Calculated properties

With PBE, we obtain for a 2D sheet of antimony telluride (Sb$_2$Te$_3$) (strained -1% along both in-plane axes) a wavenumber of the lowest-lying optical phonon at the Brillouin zone centre (negative if imaginary) of 44.69 1/cm.

Calculations on Zr$_2$Co$_3$Ga (space group P6$_3$/mmc) with PBE yield a mean atomic volume of 14.4 Å^3/atom.

With PBE, we obtain for B2 cobalt aluminide (+1% (110) biaxial strain) a density of electronic states g(E) within roughly 0.2 eV on either side of the Fermi level of 0.457 states/eV per atom, an average Fermi velocity of 3.007 10⁵ m/s, a ΔE vs. the undeformed cell of 2.779 meV/atom and a mean biaxial stress (tension positive) of 3.692 GPa.

With PET-OMat-S (machine-learned potential), we obtain for OsAl$_2$ (space group Immm) a formation energy per atom of -0.25 eV atom⁻¹.

With PBEsol, we obtain for LaY$_3$O$_6$ (space group Cm) a minimum first-shell coordination distance d$_{min}$ of La of 2.313 Å and a first-shell La bond distance (max.) of 2.725 Å.

With GLLB-SC, we obtain for CaCdZnS$_3$ (space group P3m1) a calculated VBM–CBM gap of 2.88 eV.

Calculations on Sr2Cr2O5 (space group Pbam) with PBE+U yield a magnetization M of 0.00 μB/atom.

With rev-vdW-DF2, we obtain for Al$_4$Se$_3$S (space group Cm) (lattice fixed to that of Ga$_4$Se$_3$S) (remark: doubtful) a CBM effective mass of 0.41 m₀.

With PET-OMat-S (machine-learned potential), we obtain for a 2D sheet of SnMoSe$_4$ (uniaxial strain of +2.4% in the sheet plane, transverse to the shortest primitive vector, no Poisson relaxation) a ΔE vs. the undeformed cell of 3.842 meV/atom and a uniaxial stress (tension positive) of 1.294 N/m.

With Stillinger-Weber (force field), we obtain for zinc-blende CdTe (space group F-43m) (+0.5% biaxial strain in the (110) plane) a ΔE vs. the undeformed cell of 0.295 meV/atom and a mean biaxial stress (tension positive) of 0.273 GPa.

Calculations on MnGaS$_2$I (space group P2/m) with r2SCAN yield a hole effective mass (harmonic mean over directions) of 0.508 m₀ and a maximum local spin moment of 4.338 Bohr magnetons.

With rVV10, we obtain for RbKAl2F8 (space group Cmmm) a CBM effective mass of 0.50 m₀.

Calculations on L12 TaIr3 (space group Pm-3m) with PBE (remark: without LO-TO splitting) yield a highest-frequency Γ mode without LO–TO splitting of 170 1/cm.

With PET-OMat-S (machine-learned potential), we obtain for Ge$_2$SnSe$_2$Te (space group Imm2) a mean atomic volume of 26.8 Å^3/atom.

With PBE+D3(BJ), we obtain for CdHgZnS$_3$ (space group P3m1) a Hill shear modulus of 18.09 GPa, a Hill Young's modulus E$_H$ of 49.48 GPa, a c$_{11}$ of 87.70 GPa, a c$_{12}$ of 46.66 GPa and a c$_{13}$ of 46.40 GPa.

With LDA, we obtain for Li$_6$NBr$_3$ (space group Fm-3m) a calculated VBM–CBM gap of 2.34 eV.

Calculations on half-Heusler ZrCoBi with PBEsol yield a wavenumber of the lowest-lying optical phonon at the Brillouin zone centre (negative if imaginary) of 178.7 1/cm, an average high-frequency dielectric constant of 20.11, a direction-averaged n(0) of 4.484 and a n$_e$ − n$_o$ of 0.000.

Calculations on HfZrSnS6 (space group P3m1) with HSE06@PBE yield a calculated minimum direct energy gap of 2.530 eV.

With MACE-MPA-0+D3(BJ) (machine-learned potential), we obtain for MoW3S8 (space group Imm2) (-1.6% biaxial strain in the (001) plane) a mean atomic volume of 17.5 Å^3/atom.

Experimentally, Si0.75Ge0.25 (diamond-type random alloy, Fd-3m) has a highest zone-centre phonon of 502 cm⁻¹ (film, 300 K, Raman scattering). With GFN1-xTB (tight binding), we obtain for GeSi$_3$ (space group P3m1) (remark: without LO-TO splitting) a highest-frequency Γ mode without LO–TO splitting of 444 1/cm.

With PBEsol, we obtain for θ-alumina (space group C2/m) (-3% (001) biaxial strain) a mean biaxial stress (tension positive) of -10.04 GPa.

With r2SCAN, we obtain for lead tin fluoride (PbSnF$_4$) (space group C222$_1$) (initial structure: C2221 (form 1)) (remark: doubtful: it includes the strain energy of another functional's geometry) a formation energy per atom of -2.44 eV atom⁻¹.

With PET-OMAD-S (machine-learned potential), we obtain for AlB2-type niobium diboride (space group P6/mmm) a mean atomic volume of 9.1 Å^3/atom.

Calculations on InAl$_3$P$_2$As$_2$ (space group Pmm2) (+1.6% [100] uniaxial strain, lateral dimensions fixed) with MACE-MPA-0 (machine-learned potential) yield a ΔE vs. the undeformed cell of 2.562 meV/atom and a uniaxial stress σ (positive in tension) of 2.172 GPa.

With PBEsol, we obtain for cubic double perovskite Sr2MnWO6 a magnetization M of 0.37 μB/atom.

With PET-OMat-S (machine-learned potential), we obtain for La$_2$FeCoSi$_2$ (space group P-4m2) a K$_0$ of 71 GPa.

With MACE-MPA-0 (machine-learned potential), we obtain for ZrGe$_2$O$_6$ (space group C222) a wavenumber of the lowest-lying optical phonon at the Brillouin zone centre (negative if imaginary) of -90.23 1/cm.

Calculations on PtCuAl$_4$ (space group Cmmm) (at 6 GPa) with r2SCAN yield a mean atomic volume of 16.0 Å^3/atom.

Calculations on Ga4PAs2Sb (space group Pmm2) (on the lattice of Al4PAs2Sb) with PBE+D4 yield a calculated VBM–CBM gap of 0.00 eV.

With PBEsol, we obtain for Ge$_3$Si$_7$ (space group R3m) (+1% (0001) biaxial strain) a ΔE vs. the undeformed cell of 2.631 meV/atom and a mean biaxial stress (tension positive) of 1.979 GPa.

With PBEsol, we obtain for RuCoAl2 (space group I4/mmm) a formation energy per atom of -0.64 eV atom⁻¹.

Calculations on Hf$_2$TiN$_3$ (space group Immm) (+0.8% (001) biaxial strain) with PBEsol yield a density of electronic states g(E) within roughly 0.2 eV on either side of the Fermi level of 0.382 states/eV per atom.